1. Co2PtNi2Al5 (P4mm, #99): HSE computed band gap E_g 0.00 eV
2. GeSe2 (I-42d), +0.8% biaxial strain in the (001) plane: rVV10 (remark: doubtful: it relaxed to a cell whose proportions differ from the given one's by over 8%) electron effective mass m* 0.51 m0
3. C6Cl2N2S4 (P2_1/c, #14), at 6 GPa: rVV10 cell volume per atom 13.7 Å³ per atom [measured: C6Cl2N2S4 (P21/c) at ambient pressure: volume 16.90 Å³/atom (293 K, diffraction)]
4. PtPdAgGa (P4mm): vdW-DF2 cell volume per atom 17.5 Å³ per atom
5. MgCuZn2O4 (I-42m): PBEsol+U total magnetic moment per atom 0.12 μ_B/atom
6. CaSnTi2O6 (P4mm, #99): GGA-PBEsol (remark: doubtful) directionally averaged hole effective mass (harmonic mean) 0.651 m0
7. Pt3CuAl2 (P3m1, #156): r2SCAN+rVV10 (remark: doubtful: it includes the strain energy of another functional's geometry) E_f -0.53 eV per atom
8. BaCu2S2 (I4/mmm, #139), uniaxial strain ∥ [110]: -1.5%: PET-MAD-S 1.6 (machine-learned potential) lowest optical-branch frequency at the BZ center (negative for an imaginary mode) 75.19 cm-1
9. rock-salt CdTe (Fm-3m): HSE computed band gap E_g 0.00 eV [measured: CdTe (F-43m): band gap 1.5 eV (bulk)]
10. ordered Sn0.5Ge0.25Si0.25 (R-3m, #166), (11-20) in-plane biaxial strain of +2.4%: GFN1-xTB (tight binding) strain energy 9.605 meV/atom, average in-plane stress (tensile positive) 2.251 GPa
11. FeNi3B4 (Pmm2, #25): TM total magnetic moment per atom 0.18 μ_B/atom
12. LiCu7O4 (C2/m, #12): rSCAN computed band gap E_g 1.09 eV
13. Hf3Sn (Pm-3n, #223): r²SCAN E_f -0.24 eV per atom
14. RbNaRuF6 (P312, #149): r²SCAN E_f -2.52 eV per atom
15. BaMgZn2 (R3m), -2% uniaxial strain along [0001]: GGA-PBEsol (remark: doubtful) strain energy 1.373 meV/atom
16. LaGeO2Br (I4mm, #107): GGA-PBEsol E_f -2.27 eV per atom
17. Mo3Al2 (P4/mbm, #127): r²SCAN DOS near E_F (about ±0.2 eV) 0.745 states/eV per atom
18. Mg4S2I3Br (Cm, #8), same cell size and shape as Mg4Se2I3Br: rVV10 (remark: doubtful) electron effective mass m* 0.43 m0
19. MgRhF6 (R-3, #148): r²SCAN highest spin magnetic moment among all atomic sites 0.729 μ_B
20. K2TlNbO4 (I-42m, #121): GW (G₀W₀@PBEsol) computed band gap E_g 5.11 eV
21. AsTe (Fm-3m), +0.5% uniaxial strain along [001]: HSE computed band gap E_g 0.00 eV
22. Pd5Ni (C2/m, #12), same cell size and shape as Pd5Au: r²SCAN DOS near E_F (about ±0.2 eV) 1.287 states/eV per atom, spin polarization near E_F -75.60 %, highest spin magnetic moment among all atomic sites 1.152 μ_B
23. Sr2UZnO6 (Fm-3m): EV93 computed lowest direct band-gap energy E_dir 1.665 eV
24. MnPdN2 (I-42d, #122), ε = -3.6% along [100], all other strain components zero: r²SCAN ⟨d_NN⟩ 1.833 angstrom, minimum distance from N to its nearest neighbors 1.750 angstrom, maximum first-shell bond length around nitrogen 1.766 angstrom